Calculated properties

1. cubic La2O3 (Ia-3): HSE06 computed minimum direct band gap 5.10 eV; vs experiment: La2O3 (C-form, Ia-3): optical gap = 5.6 eV (film, onset of strong absorption, UV absorption edge)
2. tetragonal SmVO4 (I41/amd, no. 141): HSE06 (remark: 4f levels left out) computed minimum direct band gap 4.51 eV
3. Zn5Se4S (R3m): HSE06 computed minimum direct band gap 2.46 eV; vs experiment: ZnS0.2Se0.8 (P63mc): band gap = 2.84 eV (nanostructure, UV-vis absorption edge)
4. WZ AlAs: HSE06+D3 computed minimum direct band gap 2.63 eV, density 3.82 g/cc, decomposition energy (negative if stable) 7 meV/atom; vs experiment: AlAs (cubic, F-43m): density = 3.731 g/cm³ (single crystal); AlAs (zincblende, F-43m): smallest direct gap = 3.14 eV (300 K, transmission)
5. orthorhombic MgCdSe2 (Pmn21, no. 31): HSE06 computed minimum direct band gap 2.40 eV, computed SOC-corrected band gap 2.31 eV
6. Mg2HgZn2Se5 (C2): HSE06 computed minimum direct band gap 2.29 eV
7. chalcopyrite CdSiP2: HSE06 computed minimum direct band gap 1.98 eV; vs experiment: smallest direct gap = 2.75 eV (chalcopyrite, 300 K, electroreflectance)
8. Al4TiO8 (C2/m): r2SCANh computed minimum direct band gap 3.89 eV, density 3.59 g/cc, decomposition energy (negative if stable) 23 meV/atom